At the r2SCAN level, vanadium aluminium carbide MAX phase (-0.5% biaxial strain in the (10-10) plane) shows an electrical resistivity at 300 K of 18.2 uOhm cm. Experimentally, unstrained V2AlC (211 MAX phase, P63/mmc) has a resistivity of 25 μΩ cm (300 K).

According to rVV10, niobium molybdenum sulfide (Nb3MoS8) (#160) (-3% biaxial strain in the (0001) plane) (remark: without LO-TO splitting) has a highest-frequency Γ mode without LO–TO splitting of 389 cm-1.

According to PBEsol, K2NiF4-type C2S (#139) (+2.4% uniaxial strain along [110]) has a static relative permittivity of 17.9.

At the LDA level, B3N2P (C222) shows a calculated band gap of 1.36 eV.

According to r2SCAN, magnesium sulphide (MgS) (#136) has a min. optical phonon freq. at Γ (imag. as negative) of 45.92 cm-1.

According to optB86b-vdW, Cu2SiSe3 (Imm2) (at 2 GPa) has a cell volume per atom of 20.4 Å3/atom.

At the PBEsol level, lithium silver sulfide (LiAgS) (#67) shows a min. optical phonon freq. at Γ (imag. as negative) of 45.76 cm-1, a one-third of the trace of the high-frequency dielectric tensor of 5.938 and a directionally averaged long-wavelength refractive index of 2.437.

According to r2SCAN, TiCrRu5Ir intermetallic (#38) (at 8 GPa) has a length of lattice vector a of 3.739 Å, a unit-cell parameter b of 7.551 Å, a unit-cell parameter c of 7.532 Å, a theoretical density of 12.45 g/cm3, an average nearest-neighbor distance of 2.584 Å and a shortest Cr–neighbor distance in the first coordination shell of 2.550 Å.

At the LDA level, lithia (Li2O) (#225) shows a cell volume per atom of 7.8 Å3/atom. In experiments on it, the volume is 8.26 Å³/atom (diffraction).

At the LDA (VWN) level, Al7PSb6 (I-4m2) shows a calculated smallest valence-to-conduction band gap at the same k-point of 0.803 eV.

According to HSE06, zinc indium gallium telluride (ZnInGaTe4) (#82) has a calculated band gap of 1.80 eV.

According to LDA, L10 IrTa (+1% uniaxial strain along [100]) has a min. optical phonon freq. at Γ (imag. as negative) of 128.3 cm-1.